First-principles data

LDA predicts that Si-site Zn (Zn_{Si}) in CoSiV in F-43m (1 out of 8) (remark: doubtful: the moment doesn't fit the electron count, so bands are partly filled on this k-mesh) has a total spin moment ms of the cell of 0.847 Bohr magnetons and a highest spin moment of any atom of 0.195 Bohr magnetons.

PBE predicts that OZn in F-43m has a lattice parameter a of 4.629 Å, a density ρ of 5.450 g cm⁻³, a ⟨dNN⟩ of 2.004 Å and an avg. distance from Zn to its 4 NNs of 2.004 Å. In experiments on OZn (F-43m), a = 4.47 Å (zinc-blende). In experiments on OZn (zincite, P63mc), the density is 5.6 g/cm³.

PBE predicts that Si substituting for Al in wurtzite AlAs in P63mc (6.25% Si) has a computed largest energy gap near the Fermi level of 1.263 eV and a computed occupied-unoccupied gap of 0.000 eV. In the lab, undoped AlAs (zinc blende, F-43m) shows a band gap of 2.1 eV (photoresponse of surface barrier contact).

PW91 predicts that a (001)-oriented surface of CSn in Pnnm (5.3 Å slab) has a N(E) within ~0.2 eV of EF of 0.478 states/eV per atom.

SevenNet-l3i5 (machine-learned potential) predicts that LaNb2O8Y in P2 has a ΘD (elastic) of 436.5 K.

PBE+D3(BJ) predicts that S-site P (P_{S}) (site 1 of 5) in ordered NbWS2.5Se1.5 in P3m1 (1 out of 15) has a ΔE_sub of 1.95 eV.

PBE predicts that a (010)-oriented surface of AlInN4ScY in Cm (7.0 Å slab) has an ionization potential (IP) of 4.20 eV.

PBEsol predicts that a (100)-oriented surface of NbSi4W in C2/m (12.0 Å slab) has a N(E) within ~0.2 eV of EF of 0.534 states/eV per atom.